Simulation summary

Compound; Symmetry; expt.; Method; Result
Ca12MgAg6; Im-3; -; DFT-r2SCAN; "volume-normalised absorption cross-section of a small spherical particle in water over 400–700 nm 56 μm²/μm³; volume-normalised absorption cross-section of a small spherical particle in water over 700–1350 nm 5.4 μm²/μm³"
NaBa3Sm3Si6O20; Ama2; -; DFT-r2SCAN; "2p-projected electron count per O site in the occupied bands 5.1; occupied O 2p band center relative to the valence band maximum -2.03 eV"
InWO4; P21/c; -; r²SCAN+U shifted to the HSE06 gap; "RI (long-wavelength limit) 2.46; ion-clamped dielectric constant 6.05; 589 nm refractive index 2.31; long-wavelength refractive-index anisotropy 0.152; birefringence at 589 nm 0.493; direct absorption onset at α = 1 μm⁻¹ 1.23 eV"
NaAcRuH6; P3m1; -; DFT-HSE06; calculated band gap E_g 2.56 eV
MgAg6Zn; P-6m2; -; DFT-r2SCAN; "reflectance (λ = 450 nm) 80 %; reflectance (λ = 550 nm) 92 %; reflectance (λ = 633 nm) 93 %; reflectance (λ = 650 nm) 93 %"
BaMgRu2O8; P-3; -; DFT-r2SCAN; "antiferromagnetic transition temperature 22 K; mean-field ordering temperature 27 K; Curie-Weiss temperature θ_CW -4.3 K; magnon bandwidth W 8.0 meV; largest spin-wave velocity 2.8 km s⁻¹; spin-wave velocity along the slowest direction 2.0 km s⁻¹"
Sc2Te3; P-1; -; r²SCAN shifted to the HSE06 gap + spin-orbit coupling; "refractive index approximately perpendicular to (001) at a wavelength of 589 nm 3.83; 589 nm refractive index along an indicatrix axis inclined at 39° to a 4.27; refractive index at 589 nm in a direction 9° from the b axis 4.33"
Rb3CaNi2F9; P-3m1; -; DFT-HSE06; calculated band gap E_g 6.49 eV
Cs3ICl2; P-3m1; -; DFT-r2SCAN; band gap E_g neglecting spin-orbit coupling (r2SCAN) 4.51 eV
K2Au(IO3)5; Cmc21; -; DFT-r2SCAN; formation enthalpy -0.59 eV/atom
Sc4Co2Ru; R-3m; -; DFT-r2SCAN; "3d-projected electron count per Sc site in the occupied bands 1.9; centre of gravity of the occupied Sc 3d states with respect to the Fermi energy -1.53 eV; 3d-projected electron count per Co site in the occupied bands 8.0; centre of gravity of the occupied Co 3d states with respect to the Fermi energy -1.30 eV; 4d-projected electron count per Ru site in the occupied bands 7.6; centre of gravity of the occupied Ru 4d states with respect to the Fermi energy -1.95 eV"
VRh2Cu; Pmmn; -; DFT-r2SCAN; "perceptual lightness L* 85; a* coordinate in CIELAB color space -1; b* value -3; CIELAB chroma 3"
PtGeS; P213; -; DFT-r2SCAN; bulk modulus B_0 147 GPa
Cs2Cd3Te4; Ibam; volume 37.08 Å³/atom (diffraction); r²SCAN+rVV10; volume 37.9 Å³ per atom
YbIn; Pm-3m; -; DFT-r2SCAN; "shear modulus G 24.3 GPa; tensile modulus 62.1 GPa; Poisson's ratio 0.28; density ρ 8.91 g cm⁻³; bulk modulus B 47.2 GPa; universal anisotropy factor A_U 4.2"
Y2ScAlO6; P21/c; -; DFT-r2SCAN; formation enthalpy -3.73 eV/atom